DFT results

Formula	Symmetry	Case	Method	Remark	Result	measured
Ta$_4$W$_2$TiAl	P4/mmm, No. 123	1/1 superlattice	PBEsol	-	second-order elastic constant C$_{33}$ 274.0 GPa; second-order elastic constant C$_{44}$ 72.42 GPa; ν (Hill average) 0.339; v$_L$ (polycrystal) 4.508 km/s; isotropic aggregate V$_S$ 2.227 km/s; Debye temperature from elastic wave velocities 291.4 K	-
NpAlGa	P6/mmm	1 + 1 superlattice	PBEsol+SOC	-	total magnetic moment per atom 1.02 μB/atom	-
MgTaPt$_2$	P4/mmm, No. 123	-	WC	-	density of states within about 0.4 eV of the Fermi energy 0.427 states/eV per atom	-
SrCaMgGa$_7$	Pmm2, No. 25	1/1 superlattice	PBEsol	-	volume per atom 20.8 Å^3/atom	-
LaScZr2P4	P2/m	1 + 1 superlattice	PBEsol	-	volume per atom 19.9 Å^3/atom	-
Sc$_3$GeS$_2$	Immm, No. 71	-	HSE06	-	density of states within about 0.4 eV of the Fermi energy 0.252 states/eV per atom	-
KNaTe	P4/nmm, No. 129	-	sX-LDA	-	median energy of optical transitions 4.880 eV	-
TiRhCu$_2$Ni$_2$	Imm2, No. 44	1/1 superlattice	PET-OMat-S (machine-learned potential)	-	volume per atom 12.4 Å^3/atom	-
CuAgAs2S2	No. 14	2 + 2 superlattice	PBEsol	-	formation enthalpy -0.11 eV per atom	-
Co4Fe2AlGa	P4/mmm	1 + 1 superlattice	PBEsol	-	formation enthalpy -0.30 eV per atom	-
SrMg$_2$As$_2$	I4/mmm, No. 139	-	LDA	-	calculated bandgap energy 0.45 eV	-
CsBaSb	P4/nmm, No. 129	-	r2SCAN	-	calculated bandgap energy 1.45 eV	-
LaScAl4	F-43m	1 + 1 superlattice	PBEsol	-	density of states within about 0.4 eV of the Fermi energy 0.617 states/eV per atom; G$_{Hill}$ 44.12 GPa; Young's modulus E in the Hill approximation 111.4 GPa; ν (Hill average) 0.262; v$_L$ (polycrystal) 5.824 km/s; isotropic aggregate V$_S$ 3.306 km/s	-
MoNi$_3$Cu$_2$Pd$_2$	Pm, No. 6	2/2 superlattice	r2SCAN	-	density of states within about 0.4 eV of the Fermi energy 0.922 states/eV per atom	-
NaLiSc2S4	P3m1	1 + 1 superlattice	vdW-DF2	-	volume per atom 20.4 Å^3/atom	-
Mo$_3$Cd	Pm$\bar{3}$n, No. 223	-	PBEsol	doubtful: the average over energy may be far from the value at the Fermi level itself, and can even change the other way	density of states within about 0.4 eV of the Fermi energy 0.649 states/eV per atom	-
Ba3SrCa4Si4	Pm	-	PET-OMat-S (machine-learned potential)	-	Debye temperature from elastic wave velocities 250.6 K	-
Sc$_2$CoNiZn$_2$	Pmma, No. 51	1/1 superlattice	MACE-MPA-0 (machine-learned potential)	-	compression modulus 105 GPa	-
AgAuAl$_2$S$_4$	P3m1, No. 156	1/1 superlattice	PBEsol	-	one-third of the trace of the high-frequency dielectric tensor 9.415; directionally averaged long-wavelength refractive index 3.068	-
Cs$_2$MoI$_6$	P$\bar{3}$m1, No. 164	-	MS-PBEl	doubtful: it includes the strain energy of another functional's geometry	formation enthalpy -0.84 eV per atom	-
GaPO$_4$	I$\bar{4}$, No. 82	-	MS0	-	calculated bandgap energy 5.47 eV	GaPO4 (P3121): band gap 7.1 eV
Y$_4$PdPtAl$_2$	Pmm2, No. 25	1/1 superlattice	LDA	-	density of states within about 0.4 eV of the Fermi energy 0.965 states/eV per atom	-
Zr$_4$Mn$_3$Rh	P4/mmm, No. 123	-	r2SCAN	-	reflectance R at λ = 589 nm 47.13 %; index of refraction n for 193 nm light 1.323; absorption index k at 193 nm 2.355	-
ordered RhAl$_{0.5}$In$_{0.5}$	Fm$\bar{3}$m, No. 225	1/1 superlattice	HSE06	-	density of states within about 0.4 eV of the Fermi energy 0.319 states/eV per atom	-
HfTiGe	P4/nmm, No. 129	-	RPA@r2SCAN	-	formation enthalpy -0.69 eV per atom	-
Nb$_3$Te	Pm$\bar{3}$n, No. 223	-	OFR2	doubtful: it includes the strain energy of another functional's geometry	formation enthalpy -0.22 eV per atom	-
PtAuAg$_2$	R$\bar{3}$m, No. 166	1/1 superlattice	EAM (force field)	-	volume per atom 16.1 Å^3/atom	-
NbAgIrCu	Pmmm, No. 47	-	r2SCAN	-	volume per atom 15.4 Å^3/atom	-
BeHgSiGeAs$_4$	I$\bar{4}$, No. 82	1/1 superlattice	r2SCAN	-	volume per atom 21.9 Å^3/atom	-
Ca$_2$Cu$_3$Ga	R$\bar{3}$m, No. 166	-	PBEsol	-	density of states within about 0.4 eV of the Fermi energy 0.497 states/eV per atom	-
SiS$_2$	-	two-dimensional (2D) nanosheet, 2L, θ = 180°, S aligned over a deeper S atom	r2SCAN+D3(BJ)	-	electron affinity 5.02 eV	-
AlNbO$_4$	Fd$\bar{3}$m, No. 227	-	LDA	-	average electron effective mass 1.80 m_0	-